First-principles data

- Th3P4-type Nd3Te4: r2SCAN0 lattice constant a 9.524 Å; vs lab value: a = 9.43 Å (diffraction)
- rutile iridium oxide: r2SCAN+D3 magnetization M 0.0 μB per atom
- MnPSe3 (R-3): PBE0 calculated minimum vertical gap between the valence and conduction bands 3.31 eV; vs lab value: band gap 2.29 eV (295 K, optical transmission)
- pyrite-type silicon diphosphide (Pa-3): GGA-PBEsol lattice constant a 5.691 Å; vs lab value: a = 5.681 Å (diffraction)
- tetragonal sodium thioantimonate: rev-vdW-DF2 average volume per atom 23 A^3/atom; vs lab value: volume 23.39 Å³/atom (diffraction)
- sodalite-type Ca4Al6WO16 (I-43m): revPBE E_f -2.8 eV atom⁻¹
- scheelite-type BaWO4 (I41/a): B3LYP lattice constant a 5.710 Å, unit-cell parameter c 12.911 Å; vs lab value: a = 5.614, c = 12.715 Å (tetragonal)
- B20 PtAl (P213): rVV10 average volume per atom 15 A^3/atom
- Ce3Pd3Bi4 (I-43d): vdW-DF3-opt2 E_f -0.8 eV atom⁻¹
- YGa (Cmcm): r²SCAN cohesive energy (E_c) 4.25 eV atom⁻¹
- indium fluoride (R-3c), r²SCAN-relaxed geometry: G0W0@r2SCAN calculated E_gap 8.6 eV; vs lab value: band gap 8.2 eV
- LaAgSb2 (P4/nmm): r2SCANh average volume per atom 27 A^3/atom
- AgSbO3 (Fd-3m): GGA-PBE lattice constant a 10.431 Å; vs lab value: a = 10.244 Å (298 K, diffraction)
- CuMnO2 (C2/m): r2SCANh (remark: in its own antiferromagnetic order) magnetization M 0.0 μB per atom
- RbBiGeS4 (P21/c): B3LYP (remark: it relaxed far from the starting structure) lattice constant a 6.909 Å, b 7.481 Å, unit-cell parameter c 18.422 Å, interaxial angle β 106.13 degrees
- wurtzite GaN (P63mc): HSE06+D3 calculated minimum vertical gap between the valence and conduction bands 3.38 eV; vs lab value: band gap 3.44 eV (2H, direct)
- Nb3Se5Cl7 (P21/m), r2SCAN+rVV10 optimized structure: G0W0@HSE06 calculated E_gap 2.5 eV; vs lab value: band gap 1.49 eV (monoclinic, 300 K)
- cadmium telluride: HSEsol average volume per atom 34 A^3/atom; vs lab value: volume 34.01 Å³/atom (diffraction)
- Ca3Cr2Si3O12 (Ia-3d): PBE+U Cr spin moment 2.48 μB
- chalcopyrite silver aluminum selenide (I-42d), r²SCAN-relaxed geometry: an optimally tuned hybrid with spin-orbit coupling calculated minimum vertical gap between the valence and conduction bands 2.89 eV; vs lab value: band gap 2.5 eV
- Cu2MgSiS4 (Pmn21), on the r2SCAN structure: r2SCAN0 calculated E_gap 4.1 eV; vs lab value: band gap 3.2 eV (orthorhombic)
- orthorhombic aluminum tungstate: MS2 modulus of elasticity in shear (isotropic) 41.8 GPa, orientation-averaged Young's modulus 100 GPa, isotropic Poisson's ratio 0.197, elastic stiffness coefficient c11 86.8 GPa, elastic stiffness coefficient c12 16.7 GPa, elastic stiffness coefficient c13 13.9 GPa
- NaClO3 (P213): PET-MAD (a learned potential that was trained on r2SCAN), at its own relaxed structure and not DFT's average volume per atom 14 A^3/atom; vs lab value: volume 14.12 Å³/atom (diffraction)
- Rh2Si (Pnma): vdW-DF2 E_f -0.5 eV atom⁻¹
- 2H-tungsten diselenide: r2SCAN+rVV10 frequency of the highest optical mode at Γ with LO–TO splitting 310 1/cm
- BaV2O6·H2O (P212121): optB86b-vdW E_f -2.3 eV atom⁻¹
- Ba5In4Te4S7 (Imm2): HSE average volume per atom 32 A^3/atom; vs lab value: volume 31.43 Å³/atom (293 K, diffraction)
- cristobalite-like boron phosphate: rVV10 calculated minimum vertical gap between the valence and conduction bands 7.29 eV
- Ag2PdO2 (Immm): revPBE lattice constant a 3.076 Å, b 4.583 Å, unit-cell parameter c 10.568 Å; vs lab value: a = 3.008, b = 4.555, c = 9.898 Å (diffraction, on the paper's own axes)
- D019 YAl3 (P63/mmc): PET-MAD (a learned potential that was trained on r2SCAN), at its own relaxed structure and not DFT's average volume per atom 20 A^3/atom
- KAg2SbS4 (I-42m): HSE06+D3 calculated minimum vertical gap between the valence and conduction bands 2.15 eV
- senarmontite (antimony trioxide): HSE average volume per atom 19 A^3/atom; vs lab value: volume 17.10 Å³/atom (diffraction)